DFT results

crystal & space group & case & theory & remark & result & experiment \\
\hline
Al1 As2 Ga2 P1 & P3m1 & - & DFT-PBEsol & - & effective mass of electrons 0.07 m_e & - \\
SrAg2P2 (strontium silver phosphide) & I4/mmm & cell parameters taken from SrPd2P2 & HISS & - & computed energy gap 0.00 eV & - \\
CaMgBiI & R-3m & - & HSE06+D3 & - & computed energy gap 1.93 eV & - \\
HfNbCr4 & F-43m & - & DFT-PBEsol & - & cell volume per atom 13.9 Å^3/atom & - \\
intermetallic CaYPt4Ga2 & P-6m2 & - & N12 & - & cell volume per atom 18.5 Å^3/atom & - \\
RbLiCdTe2 (rubidium lithium cadmium telluride) & I-4m2 & cell parameters taken from RbLiMgTe2 & DFT-r2SCAN & - & computed energy gap 1.94 eV & - \\
NiAuBi3 & P21/m & +4.5% shear strain between [010] and [001] & DFT-PBEsol & - & wavenumber of the lowest-lying optical phonon at the Brillouin zone centre (negative if imaginary) 29.95 cm⁻¹ & - \\
Au2RuBr6 (gold ruthenium bromide) & R-3 & - & PBE0 & - & total magnetic moment per atom 0.22 Bohr magnetons per atom & - \\
intermetallic AgZr2Al & P4/mmm & - & r2SCAN+rVV10 & - & computed energy gap 0.00 eV & - \\
Ti2Rh3Au & P2/m & - & DFT-r2SCAN & - & electronic DOS in a window of about ±0.4 eV centered on the Fermi energy 0.624 states/eV per atom; maximum phonon frequency at Γ (simulation cell) 289.1 cm⁻¹ & - \\
intermetallic Ti6Nb4CoPd & I4/mmm & - & MACE-MPA-0 (machine-learned potential) & without LO-TO splitting & highest phonon wavenumber at q = 0 (without LO–TO splitting) 238 cm⁻¹ & - \\
Br1 S1 & Aea2 & at a pressure of 4 GPa & PET-OMat-S+D3(BJ) (machine-learned potential) & without LO-TO splitting & highest phonon wavenumber at q = 0 (without LO–TO splitting) 539 cm⁻¹ & - \\
Ge2 O6 Zr1 & Cm & - & DFT-PBEsol & - & static dielectric constant ε0 32.5 & - \\
GaAl5SbAs5 & P3m1 & -4.5% biaxial strain in the (0001) plane & DFT-PBEsol & - & strain energy Es 49.01 meV atom⁻¹; average of the two in-plane principal stresses (tension taken as positive) -7.529 GPa & - \\
Mg3Hf5ZrN3 (magnesium hafnium zirconium nitride) & Cm & - & DFT-HSE06 & - & electronic DOS in a window of about ±0.4 eV centered on the Fermi energy 0.386 states/eV per atom & - \\
Zr4AuInN2 (zirconium gold indium nitride) & P-6m2 & - & DFT-HSE06 & - & computed energy gap 0.00 eV & - \\
Nb3WS8 (niobium tungsten sulfide) & R-3m & - & rVV10 & - & electronic DOS in a window of about ±0.4 eV centered on the Fermi energy 0.537 states/eV per atom; shear modulus (VRH average) 22.07 GPa; Young's modulus E in the Hill approximation 57.25 GPa; C11 140.8 GPa; C12 27.40 GPa; C13 15.98 GPa & - \\
Li2O & Fm-3m & +0.8% biaxial strain in the (110) plane & DFT-r2SCAN & - & wavenumber of the lowest-lying optical phonon at the Brillouin zone centre (negative if imaginary) 438.5 cm⁻¹; direction-averaged optical dielectric constant 2.738; static refractive index n(0) averaged over directions 1.655 & unstrained Li2O (Fm-3m): electronic permittivity 2.68 (infrared reflectivity); unstrained Li2O (cubic, Fm-3m): refractive index 1.644 (at 589 nm, 298 K) \\
Ga1 In3 P2 Sb2 & C2/m & cell parameters taken from In3GaAs2Sb2 & DFT-HSE06 & without LO-TO splitting & highest phonon wavenumber at q = 0 (without LO–TO splitting) 208 cm⁻¹ & - \\
Ga3AlP4 (gallium aluminum phosphide) & R3m & -0.8% uniaxial deformation along [0001] & DFT-r2SCAN & - & computed energy gap 1.82 eV & - \\
intermetallic HfMoGa & Imma & - & DFT-PBEsol & - & longitudinal sound velocity vl (polycrystalline) 5.045 km s⁻¹; isotropic aggregate VS 2.752 km s⁻¹; θD^el 356.1 K & - \\
Be1 S4 Te2 Zn5 & Cm & - & DFT-r2SCAN & - & effective mass of electrons 0.21 m_e & - \\
As1 La1 O3 & R3m & - & r2SCAN+D3(BJ)-ATM & - & formation energy from the elements -2.54 eV per atom & - \\
Cu4MnSe4 (copper manganese selenide) & I-42m & at a pressure of 8 GPa & DFT (LDA) & - & total magnetic moment per atom 0.33 Bohr magnetons per atom & - \\
Cs3LaSc2S6 & Cm & - & HISS & - & cell volume per atom 27.9 Å^3/atom & - \\
Nb6Mo2WPt3 & Immm & - & DFT-r2SCAN & - & cell volume per atom 16.8 Å^3/atom & - \\
layered hexagonal MgMoN2 & - & +4.5% biaxial strain parallel to (10-10) & DFT-HSE06 & - & computed smallest valence-to-conduction band gap at the same k-point 2.262 eV; strain energy Es 66.34 meV atom⁻¹; average of the two in-plane principal stresses (tension taken as positive) 22.84 GPa & - \\
MgZn3O4 & I-42m & +1% uniaxial strain along [100] & DFT (LDA) & - & computed smallest valence-to-conduction band gap at the same k-point 1.434 eV & MgZn3O4 (alloy, P63mc): band gap 3.83 eV (film, optical absorption) \\
Sr5MgS6 (strontium magnesium sulfide) & C2/m & ε = +2.4% along [010], all other strain components zero & PET-OMat-S (machine-learned potential) & without LO-TO splitting & highest phonon wavenumber at q = 0 (without LO–TO splitting) 250 cm⁻¹ & - \\
YCuS2 & P2/m & - & DFT-r2SCAN & - & wavenumber of the lowest-lying optical phonon at the Brillouin zone centre (negative if imaginary) 84.54 cm⁻¹; direction-averaged optical dielectric constant 7.492; static refractive index n(0) averaged over directions 2.737 & - \\
Ga3AlPAs3 & Amm2 & - & DFT (LDA) & doubtful: it includes the strain energy of another functional's geometry & formation energy from the elements -0.36 eV per atom & - \\
Cd4MgZnSe5Te & Cm & -2% biaxial strain in the (001) plane & DFT (LDA) & - & strain energy Es 4.827 meV atom⁻¹; average of the two in-plane principal stresses (tension taken as positive) -1.449 GPa & - \\